{"formula": "tetragonal Sr3Ti2SnO9", "sg": "P4/mmm", "case": "+3% (001) biaxial strain", "xc": "rigid-ion Morse (force field)", "energy difference ΔE with respect to the unstrained lattice [meV per atom]": 18.03, "average of the two in-plane principal stresses (tension taken as positive) [GPa]": 7.278}
{"formula": "monoclinic SnGeSi2O8", "sg": "C2", "case": "+0.8% [100] uniaxial strain", "xc": "SevenNet-0 (machine-learned potential)", "energy difference ΔE with respect to the unstrained lattice [meV per atom]": 0.111, "σ (uniaxial, tension positive) [GPa]": 0.272}
{"formula": "AlInN2", "sg": "R-3m", "xc": "DFT (LDA)", "lowest zone-center optical phonon frequency (negative if imaginary) [1/cm]": 188.4, "average ε_∞": 7.079}
{"formula": "trigonal Pb2Ga2S5", "sg": "P-3m1", "xc": "DFT (LDA)", "ΔE_f [eV atom⁻¹]": -0.58}
{"formula": "MgSn3Cd2O6", "sg": "P4mm", "case": "at 1.5 GPa", "xc": "HSE06@PBE", "calculated VBM–CBM gap [eV]": 0.74}
{"formula": "GaBN2", "sg": "P3m1", "case": "+0.8% biaxial strain in the (0001) plane", "xc": "DFT-PBEsol", "energy difference ΔE with respect to the unstrained lattice [meV per atom]": 1.681, "average of the two in-plane principal stresses (tension taken as positive) [GPa]": 4.132}
{"formula": "NiAs-type AlP", "case": "2 GPa, relaxed from the NiAs prototype", "xc": "rev-vdW-DF2", "average DOS within approximately ±0.2 eV of the Fermi level [states/eV per atom]": 0.171, "mean magnitude of the group velocity on the Fermi surface [10⁵ m/s]": 5.752, "ΔH relative to P63/mmc [meV per atom]": -394.1}
{"formula": "FeB4", "sg": "Pnnm", "xc": "DFT-PBE", "volume per atom [Å3/atom]": 7.2, "experiment": "volume = 7.28 Å³/atom (diffraction)"}